Simulation summary

1. Sc5Si2Te2 [Cmce]: PBEsol, quasi-harmonic to first order αL (directional mean, 300 K, PBEsol) 11.8 ppm/K, average linear thermal expansion coefficient from 300 to 1000 K calculated with PBEsol 12.7 ppm/K, PBEsol Grüneisen parameter γ at 300 K 1.50, thermal pressure coefficient αK_T at 300 K (PBEsol) 2.84 MPa/K
2. Ni2Mn3O8 [C2/m]: PBEsol, quasi-harmonic to first order αL (directional mean, 300 K, PBEsol) 7.3 ppm/K, average linear thermal expansion coefficient from 300 to 1000 K calculated with PBEsol 9.1 ppm/K, PBEsol Grüneisen parameter γ at 300 K 1.00, thermal pressure coefficient αK_T at 300 K (PBEsol) 3.17 MPa/K
3. B20 CoSi [P213]: PBEsol, quasi-harmonic to first order αL (directional mean, 300 K, PBEsol) 8.7 ppm/K, average linear thermal expansion coefficient from 300 to 1000 K calculated with PBEsol 9.86 ppm/K, PBEsol Grüneisen parameter γ at 300 K 1.84, thermal pressure coefficient αK_T at 300 K (PBEsol) 6.14 MPa/K [expt.: linear thermal expansion coefficient = 10.4 10⁻⁶/K (300 K, dilatometry)]